Fe3RhN (space group Pm-3m) by DFT-LDA (remark: doubtful) → total magnetic moment per atom 1.07 Bohr magnetons per atom [expt.: saturation moment per atom = 1.66 μB (powder, saturation magnetisation)]
PtNi5 (space group P2/m), uniaxial strain ε = +2.25% along [010] by WC → total magnetic moment per atom 0.59 Bohr magnetons per atom
sodium manganese dioxide (NaMnO2) (space group P-1), under an applied pressure of 4.5 GPa by MS2 → total magnetic moment per atom 0.00 Bohr magnetons per atom
VSnSe2S2 (space group P3m1), uniaxial strain ε = -1.5% along [1-100] by optB88-vdW → total magnetic moment per atom 0.17 Bohr magnetons per atom
low-temperature 4H-strontium manganite, under biaxial strain of +3% in the (001) plane, other dimensions fixed by GGA-PBEsol (remark: not the ground state) → total magnetic moment per atom 0.60 Bohr magnetons per atom
Fe7Co6Ni (space group P2/m), +1% (001) biaxial strain by r2SCAN meta-GGA → total magnetic moment per atom 2.35 Bohr magnetons per atom
MnVN2Br2 (space group P-6m2), +1.5% (0001) biaxial strain by r2SCAN meta-GGA → total magnetic moment per atom 0.99 Bohr magnetons per atom
TaNb4VN6 (space group P4/mmm), under an applied pressure of 2.5 GPa by WC → total magnetic moment per atom 0.08 Bohr magnetons per atom
MnNbO4 (space group P2/c) by r2SCAN meta-GGA (remark: not the ground state) → total magnetic moment per atom 0.67 Bohr magnetons per atom
MnPtGa (space group P63/mmc), -2.4% (0001) biaxial strain by DFT-LDA → total magnetic moment per atom 1.03 Bohr magnetons per atom [expt.: unstrained MnPtGa (Ni2In type, P63/mmc): saturation moment per atom = 0.8767 μB (powder, 4 K, VSM magnetometry)]
CaMnFeBi2 (space group I-4m2) by LAK → total magnetic moment per atom 1.26 Bohr magnetons per atom
CrTiCN (space group R3m) by AM05 → total magnetic moment per atom 0.24 Bohr magnetons per atom
Cu4V3Sn4 (space group Immm) by GGA-PBE → total magnetic moment per atom 0.59 Bohr magnetons per atom
CoTiO2Br2, sheet, -2% uniaxial strain in its plane, at right angles to a shortest lattice vector by GGA-PBEsol → total magnetic moment per atom 0.50 Bohr magnetons per atom
ordered MnSe0.75Te0.25 (space group Pmm2), uniaxial strain ε = -2.4% along [100] by optB88-vdW+U → total magnetic moment per atom 0.00 Bohr magnetons per atom
CoPtCu (space group P3m1), lattice fixed to that of CoAgCu by GGA-PBE → total magnetic moment per atom 0.00 Bohr magnetons per atom
CaLuVO4 (space group Aem2) by PBE+U → total magnetic moment per atom 0.29 Bohr magnetons per atom
Bi2RuAlO6 (space group R-3) by vdW-DF-C09 → total magnetic moment per atom 0.10 Bohr magnetons per atom
Ge2VSbTe5 (space group P3m1) by rVV10 → total magnetic moment per atom 0.23 Bohr magnetons per atom
AlMoCo6 (space group P4/mmm) by GGA-PBEsol → total magnetic moment per atom 0.07 Bohr magnetons per atom
LuCoMnO4 (space group R3m), -1.5% biaxial strain in the (0001) plane by WC → total magnetic moment per atom 0.97 Bohr magnetons per atom
GdIn (space group Pm-3m) by r2SCAN meta-GGA → total magnetic moment per atom 3.69 Bohr magnetons per atom
NaCl-type holmium arsenide, -3% (110) biaxial strain by GGA-PBE (remark: not the ground state) → total magnetic moment per atom 1.92 Bohr magnetons per atom
SbVSe4 (space group P-6m2), uniaxial strain ε = +1% along [11-20] by PBE+D3(BJ) → total magnetic moment per atom 0.15 Bohr magnetons per atom